First-principles data

- Ca2CuO2Cl2 (I4/mmm), +2.4% shear strain between [110] and [001]: PBE+D3(BJ) calculated energy gap 0.0 eV [experiment: unstrained Ca2CuO2Cl2 (I4/mmm): optical gap 2.04 eV (charge-transfer peak in steady-state reflectivity at room temperature)]
- Mn2PF (Pm, monoclinic): HSE06 hybrid DFT calculated energy gap 0.0 eV
- VMn3O8 (Pmmm, orthorhombic), +1.5% equibiaxial strain in (010): DFT-LDA calculated energy gap 0.0 eV
- Mg4S2SeTe (P2/m, monoclinic): GGA-PBEsol calculated energy gap 0.7 eV
- K2CdF2Br2 (P4/mmm, tetragonal): r2SCAN+rVV10 calculated energy gap 3.5 eV
- AlBNP (P-6m2, hexagonal): PBE+D3(BJ) (remark: doubtful: the gap is so narrow that the bands may be crossed or inverted) calculated energy gap 0.1 eV
- Ga2Al4NP5 (P3m1, trigonal): HSE06 hybrid DFT calculated energy gap 0.6 eV
- Pd6ZnBBi (P-6, hexagonal): r2SCAN meta-GGA calculated energy gap 0.0 eV
- TaTiS2Se2 (C2/m, monoclinic), +1.5% equibiaxial strain in (100): DFT-LDA calculated energy gap 0.0 eV
- YSc4InN6 (Cm), +3.6% shear strain between [010] and [001]: HSE06 hybrid DFT calculated energy gap 1.6 eV
- WSeS (P-3m1, trigonal), -1.2% [1-100] uniaxial strain: HSE06@PBE calculated energy gap 1.3 eV [experiment: WSeS (P3m1): optical gap 1.9 eV (film, 1 layer, 0 K, photoluminescence)]
- AlGaO3 (Pnma, orthorhombic): r2SCAN meta-GGA calculated energy gap 3.6 eV [experiment: AlGaO3 (alloy, R-3c): band gap 6.45 eV (film, XPS energy-loss onset)]